Simulation summary

Compound  Symmetry  Case  measured  Method  Remark  Result
CSi₃  P4̄m2, #115  at 3 GPa  -  PET-OMAD-S (machine-learned potential)  without LO-TO splitting  top zone-centre optical mode 683 cm^-1
corundum V2O3  R-3c  -  -  r²SCAN  doubtful  near-Fermi-level density of states (DOS, window half-width ≈ 0.2 eV) 0.513 states/eV per atom; spin polarization P close to the Fermi level 36.38 %
rutile RuO₂  -  +1.2% biaxial strain in the (001) plane  -  GGA-PBEsol  -  near-Fermi-level density of states (DOS, window half-width ≈ 0.2 eV) 0.611 states/eV per atom; strain energy 3.678 meV atom⁻¹; average of the two in-plane principal stresses (tension taken as positive) 4.812 GPa
ordered GaTe₀.₂₅Se₀.₇₅  P3m1, #156  at 2 GPa  -  PBEsol+D3(BJ)  -  harmonic average of the effective mass of holes over crystal directions 0.122 m0
Al4Se3S  P3m1  -1% uniaxial strain along [11-20]  -  PBE+D3(BJ)  without LO-TO splitting  top zone-centre optical mode 473 cm^-1
ordered Zr₀.₅Ti₀.₅N  R3̄m, #166  -  -  r²SCAN  -  volumetric mass density 6.413 g cm⁻³; average nearest-neighbor distance ⟨d_NN⟩ 2.189 Å; lattice constant a 3.132 Å; c-axis lattice parameter 15.28 Å; minimum distance from Ti to any other atom 2.165 Å
SnZn₂Hg  F4̄3m, #216  at 4 GPa  -  r²SCAN+D3(BJ)  -  calculated energy band gap 0.0 eV
In₂CdS₄  Aem2, #39  -  -  TPSS  doubtful: it includes the strain energy of another functional's geometry  energy relative to the ordered I4̄ structure 13.98 meV atom⁻¹
Nb₂Li₂O₃Te₃  R3, #146  -  -  GGA-PBEsol  -  enthalpy of formation -1.3 eV per atom
SnGeSi  Imma, #74  -  -  RPBE  doubtful  near-Fermi-level density of states (DOS, window half-width ≈ 0.2 eV) 0.069 states/eV per atom
VRuSi  F-43m  -  -  GGA-PBEsol  -  near-Fermi-level density of states (DOS, window half-width ≈ 0.2 eV) 1.528 states/eV per atom; average Fermi velocity 2.246 10⁵ m/s
orthorhombic BaI2  Pnma  +3% biaxial strain in the (001) plane  unstrained BaI2 (Pnma): volume = 42.18 Å³/atom (diffraction)  GGA-PBE  -  V/N 46 Å³ per atom
CoK₂Se₂  Ibam, #72  -  -  GGA-PBEsol  not the ground state  enthalpy of formation -0.7 eV per atom
K₅RbCl₆  C2/m, #12  -  -  PBE+D3  -  harmonic average of the effective mass of holes over crystal directions 1.791 m0
AlCoRuNb  P4mm, #99  -2.4% biaxial strain in the (001) plane  -  LDA  -  near-Fermi-level density of states (DOS, window half-width ≈ 0.2 eV) 0.873 states/eV per atom; average Fermi velocity 2.657 10⁵ m/s
AlAg  Pm, #6  +3% biaxial strain in the (001) plane  -  EAM (force field)  -  strain energy 7.376 meV atom⁻¹; average of the two in-plane principal stresses (tension taken as positive) 2.055 GPa